Ti4Co3IrP4 (P-43m), at the lattice parameters of Ti4Co3IrAs4 by mBJ => median energy of the optical transitions 3.188 eV
K2SBr3F3 (Fmm2) by r2SCAN meta-GGA => volume 25.8 Å³/atom
Ni2Se3S (C2/m), biaxially strained by +1.5% in the (010) plane by rev-vdW-DF2 => volume 17.6 Å³/atom
CsClF (I4/mmm) by SevenNet-0 (machine-learned potential) => bulk modulus 14 GPa
Hg2SeTe (I-42m) by r2SCAN meta-GGA => energy relative to the P-4m2 order with 33% unlike pairs -1.413 meV/atom
HgCl2 (Pnma), biaxially strained by +3% in the (100) plane by rev-vdW-DF2 => energy relative to the unstrained cell 3.206 meV/atom
Ge2S3H2 (R-3), biaxially strained by +1.5% in the (0001) plane by rev-vdW-DF2 => mean electron mass 0.76 m_e
La3RhIn3Sn2 (P-62m) by DFT (PBEsol) => energy of formation -0.74 eV/atom
DyPtPb (F-43m) by MACE-MPA-0 (machine-learned potential) (remark: not the ground state) => lowest optical phonon at the zone centre (negative if imaginary) 84.98 cm⁻¹
ilmenite-type NiTiO3 by PBEsol0 (remark: not the ground state) => net moment 0.40 μB/atom; vs lab value: saturation moment per atom = 0.446 μB (in a saturating field, 1.5 K, pulsed-field magnetisation)
Ta3Pt3Cu4 (P3m1) by r2SCAN meta-GGA => density of states within about 0.2 eV of the Fermi level 0.513 states/eV per atom
GaF3 (R-3c) by DFT (PBEsol) => lowest optical phonon at the zone centre (negative if imaginary) 132.4 cm⁻¹, mean electronic relative permittivity 2.343, long-wavelength refractive index (mean over directions) 1.531, birefringence (extraordinary less ordinary index) 0.010; vs lab value: refractive index = 1.457 (at 589 nm)
AgVF6 (R-3) by HSE12 => computed smallest direct gap 3.177 eV
Pt2CuAl4 (R-3m) by DFT (PBEsol) => density of states within about 0.2 eV of the Fermi level 0.313 states/eV per atom
BaHfSe3 (Amm2) by DFT-LDA => energy of formation -1.59 eV/atom
Hf2Nb2Ge3 (C2/m) by DFT-LDA => computed band gap 0.00 eV